Computed values

With DFT (r2SCAN), we obtain for CsAuCl6 (space group R-3) a theoretical density of 3.839 g cm⁻³, an average distance from each atom to its closest neighbor of 2.500 Å, a cell length a of 9.587 Å, a cell parameter along the c axis of 8.844 Å and an average first-shell bond length around the Cl site of 2.342 Å.
With DFT (r2SCAN), we obtain for MgCdAl4O8 (space group F-43m) a theoretical density of 4.420 g cm⁻³, an average distance from each atom to its closest neighbor of 1.939 Å, a cell length a of 8.242 Å and an average nearest-neighbor distance at the 6-coordinate Al site of 1.930 Å.
Calculations on MgCdC2N4 (space group R-3m, rhombohedral) (2 + 2 superlattice) with DFT (r2SCAN) yield a theoretical density of 3.725 g cm⁻³, an average distance from each atom to its closest neighbor of 1.494 Å, a cell length a of 3.402 Å, a cell parameter along the c axis of 57.82 Å, a mean Mg–neighbor distance (6 nearest neighbors) of 2.247 Å and a mean Cd–neighbor distance (6 nearest neighbors) of 2.340 Å.
Calculations on RbZnSbCl6 (space group P312) with hybrid DFT (HSE06) yield a theoretical density of 2.805 g cm⁻³, an average distance from each atom to its closest neighbor of 2.602 Å, a cell length a of 6.727 Å, a cell parameter along the c axis of 7.333 Å and an average nearest-neighbor distance at the 6-coordinate Zn site of 2.488 Å.
With DFT (r2SCAN), we obtain for Cd4Al3GaAs4O4 (space group P1, triclinic) a theoretical density of 5.295 g cm⁻³, an average distance from each atom to its closest neighbor of 2.079 Å, a cell length a of 6.359 Å, a b-axis lattice constant of 6.594 Å, a cell parameter along the c axis of 7.209 Å and an average nearest-neighbor distance at the 3-coordinate Cd site of 2.298 Å.
Calculations on TiSe (space group P-6m2, hexagonal) with DFT (r2SCAN) yield a theoretical density of 6.158 g cm⁻³, an average distance from each atom to its closest neighbor of 2.598 Å, a cell length a of 3.419 Å, a cell parameter along the c axis of 3.379 Å and an average nearest-neighbor distance at the 6-coordinate Se site of 2.598 Å.
With DFT (r2SCAN), we obtain for Ta2W3V4 (space group P-3m1, trigonal) a theoretical density of 13.64 g cm⁻³, an average distance from each atom to its closest neighbor of 2.674 Å, a cell length a of 4.404 Å, a cell parameter along the c axis of 8.099 Å and an average nearest-neighbor distance at the 8-coordinate V site of 2.692 Å.
Calculations on In2GaAlN4 (space group P3m1, trigonal) with DFT (r2SCAN) yield a theoretical density of 6.018 g cm⁻³, an average distance from each atom to its closest neighbor of 1.993 Å, a cell length a of 3.337 Å, a cell parameter along the c axis of 10.94 Å and an average nearest-neighbor distance at the 4-coordinate N site of 2.049 Å.
With r2SCAN+D3(BJ), we obtain for Ag2HfI6 (space group R-3, rhombohedral) a theoretical density of 6.063 g cm⁻³, an average distance from each atom to its closest neighbor of 2.891 Å, a cell length a of 7.337 Å and an average nearest-neighbor distance at the 6-coordinate Ag site of 3.038 Å.
When KAuTe (P63/mmc) is measured, a = 4.646, c = 9.744 Å (InNi2 (filled NiAs) type). With DFT-PBEsol, we obtain for KAuTe (space group P63/mmc, hexagonal) a theoretical density of 6.557 g cm⁻³, an average distance from each atom to its closest neighbor of 3.008 Å, a cell length a of 4.666 Å and an average nearest-neighbor distance at the 3-coordinate Au site of 2.694 Å.
Calculations on InGa2B2As5 (space group R3m, rhombohedral) with DFT (r2SCAN) yield a theoretical density of 5.363 g cm⁻³, an average distance from each atom to its closest neighbor of 2.252 Å, a cell length a of 3.822 Å, a cell parameter along the c axis of 47.76 Å and an average first-shell bond length around the As site of 2.302 Å.
With DFT-PBEsol, we obtain for LiCdGaTe3 (space group Cm, monoclinic) a theoretical density of 5.147 g cm⁻³, an average distance from each atom to its closest neighbor of 2.649 Å, a cell length a of 14.68 Å, a b-axis lattice constant of 4.383 Å, a cell parameter along the c axis of 6.355 Å and a β (conventional cell) of 115.5 °.
Calculations on Ga2TaAsO8 (space group Cmmm) with DFT (r2SCAN) yield a theoretical density of 7.111 g cm⁻³, an average distance from each atom to its closest neighbor of 1.888 Å, a cell length a of 6.301 Å, a b-axis lattice constant of 6.522 Å, a cell parameter along the c axis of 5.947 Å and an average nearest-neighbor distance at the 6-coordinate As site of 1.851 Å.
With DFT (r2SCAN), we obtain for In4Ga2Sb5As (space group P3m1, trigonal) a theoretical density of 5.550 g cm⁻³, an average distance from each atom to its closest neighbor of 2.695 Å, a cell length a of 4.486 Å, a cell parameter along the c axis of 22.02 Å and an average nearest-neighbor distance at the 4-coordinate Sb site of 2.770 Å.
When YCo (Cmcm) is measured, a = 4.106, b = 10.358, c = 3.906 Å (single-crystal and powder diffraction, on the paper's own axes). Calculations on CrB-type YCo with DFT (r2SCAN) yield a theoretical density of 6.109 g cm⁻³, an average distance from each atom to its closest neighbor of 2.529 Å, a cell length a of 4.123 Å, a b-axis lattice constant of 10.09 Å, a cell parameter along the c axis of 3.864 Å and an average nearest-neighbor distance at the 9-coordinate Co site of 2.787 Å.
With hybrid DFT (HSE06), we obtain for CaSn2O5 (space group Cmcm, orthorhombic) a theoretical density of 5.234 g cm⁻³, an average distance from each atom to its closest neighbor of 2.051 Å, a cell length a of 3.932 Å, a b-axis lattice constant of 10.76 Å, a cell parameter along the c axis of 10.72 Å and an average nearest-neighbor distance at the 6-coordinate Ca site of 2.311 Å.
Calculations on AlPSnS (space group P3m1, trigonal) with HSE06+D3 yield a theoretical density of 3.501 g cm⁻³, an average distance from each atom to its closest neighbor of 2.420 Å, a cell length a of 3.763 Å, a cell parameter along the c axis of 8.073 Å and an average nearest-neighbor distance at the 4-coordinate Sn site of 2.532 Å.
Calculations on CdRu2Al3 (space group P4/mmm, tetragonal) with DFT (r2SCAN) yield a theoretical density of 7.337 g cm⁻³, an average distance from each atom to its closest neighbor of 2.600 Å, a cell length a of 3.057 Å, a cell parameter along the c axis of 9.577 Å and an average nearest-neighbor distance at the 14-coordinate Cd site of 3.034 Å.
Calculations on Sc4SbGaN2 (space group P-6m2, hexagonal) with DFT-PBEsol yield a theoretical density of 5.213 g cm⁻³, an average distance from each atom to its closest neighbor of 2.401 Å, a cell length a of 3.247 Å, a cell parameter along the c axis of 13.93 Å and an average nearest-neighbor distance at the 12-coordinate Sb site of 3.125 Å.
Calculations on RbScC2S4O2 (space group P-1, triclinic) with DFT (r2SCAN) yield a theoretical density of 2.574 g cm⁻³, an average distance from each atom to its closest neighbor of 1.739 Å, a cell length a of 5.387 Å, a b-axis lattice constant of 5.495 Å, an avg. NN distance (O) of 1.253 Å and an avg. NN distance (S) of 1.743 Å.
Calculations on Sc6SnSiO2 (space group Fm-3m, cubic) with DFT (r2SCAN) yield a theoretical density of 4.462 g cm⁻³, an average distance from each atom to its closest neighbor of 2.366 Å, a cell length a of 8.741 Å, a mean Sn–neighbor distance (12 nearest neighbors) of 3.090 Å and a mean Si–neighbor distance (12 nearest neighbors) of 3.090 Å.
Measurements on CdTe (P63mc) find a density of 5.9 g/cm³ (wurtzite, 300 K) and a = 4.6, c = 7.5 Å (wurtzite). Calculations on hexagonal CdTe with hybrid DFT (HSE06) yield a theoretical density of 5.634 g cm⁻³, an average distance from each atom to its closest neighbor of 2.841 Å, a cell length a of 4.637 Å, a cell parameter along the c axis of 7.598 Å and an average nearest-neighbor distance at the 4-coordinate Te site of 2.843 Å.
Calculations on Cu3Al (space group I4/mmm, tetragonal) with DFT-PBEsol yield a theoretical density of 7.557 g cm⁻³, an average distance from each atom to its closest neighbor of 2.552 Å, a cell length a of 3.609 Å, a cell parameter along the c axis of 7.341 Å and an average nearest-neighbor distance at the 12-coordinate Cu site of 2.567 Å.
With DFT (r2SCAN), we obtain for Na2CdI4 (space group Cmmm, orthorhombic) a theoretical density of 4.273 g cm⁻³, an average distance from each atom to its closest neighbor of 3.078 Å, a cell length a of 9.179 Å, a b-axis lattice constant of 12.78 Å, a cell parameter along the c axis of 4.412 Å and an average first-shell bond length around the I site of 3.141 Å.
With DFT-PBEsol, we obtain for Mg3Co2Ga (space group P4/mmm, tetragonal) a theoretical density of 4.843 g cm⁻³, an average distance from each atom to its closest neighbor of 2.644 Å, a cell length a of 3.049 Å and an average first-shell bond length around the Mg site of 2.819 Å.
Calculations on Rb2Na4Ag2SO3 (space group Pm, monoclinic) with DFT (r2SCAN) yield a theoretical density of 3.611 g cm⁻³, an average distance from each atom to its closest neighbor of 2.297 Å, a cell length a of 5.805 Å, a b-axis lattice constant of 4.161 Å, a cell parameter along the c axis of 10.64 Å and a β (conventional cell) of 90.02 °.
Calculations on Sc5GaN6 (space group Pmmm, orthorhombic) with DFT (r2SCAN) yield a theoretical density of 4.692 g cm⁻³, an average distance from each atom to its closest neighbor of 2.217 Å, a cell length a of 3.160 Å, a b-axis lattice constant of 4.496 Å, a cell parameter along the c axis of 9.432 Å and an average nearest-neighbor distance at the 6-coordinate Ga site of 2.203 Å.
With r2SCAN+D3(BJ), we obtain for Mg2Cl3Br (space group Pmm2, orthorhombic) a theoretical density of 2.411 g cm⁻³, an average distance from each atom to its closest neighbor of 2.377 Å, a cell length a of 3.927 Å, a b-axis lattice constant of 3.966 Å, a cell parameter along the c axis of 10.39 Å and an average nearest-neighbor distance at the 4-coordinate Mg site of 2.389 Å.
With DFT (r2SCAN), we obtain for MgPd2Ga (space group P63/mmc, hexagonal) a theoretical density of 7.705 g cm⁻³, an average distance from each atom to its closest neighbor of 2.615 Å, a cell length a of 4.267 Å, a cell parameter along the c axis of 8.389 Å and an average nearest-neighbor distance at the 8-coordinate Mg site of 2.825 Å.
Calculations on Si3P4 (space group Fd-3m, cubic) with DFT (r2SCAN) yield a theoretical density of 2.893 g cm⁻³, an average distance from each atom to its closest neighbor of 2.317 Å, a cell length a of 9.850 Å and an average nearest-neighbor distance at the 4-coordinate P site of 2.353 Å.
With DFT (r2SCAN), we obtain for In2AlNSb2 (space group I-4m2, tetragonal) a theoretical density of 5.553 g cm⁻³, an average distance from each atom to its closest neighbor of 2.465 Å, a cell length a of 4.180 Å, a cell parameter along the c axis of 17.60 Å and an average nearest-neighbor distance at the 4-coordinate Sb site of 2.701 Å.
Calculations on TiNbAs (space group P4/nmm, tetragonal) with DFT (r2SCAN) yield a theoretical density of 7.109 g cm⁻³, an average distance from each atom to its closest neighbor of 2.586 Å, a cell length a of 3.766 Å, a cell parameter along the c axis of 7.104 Å and an average nearest-neighbor distance at the 5-coordinate Ti site of 2.678 Å.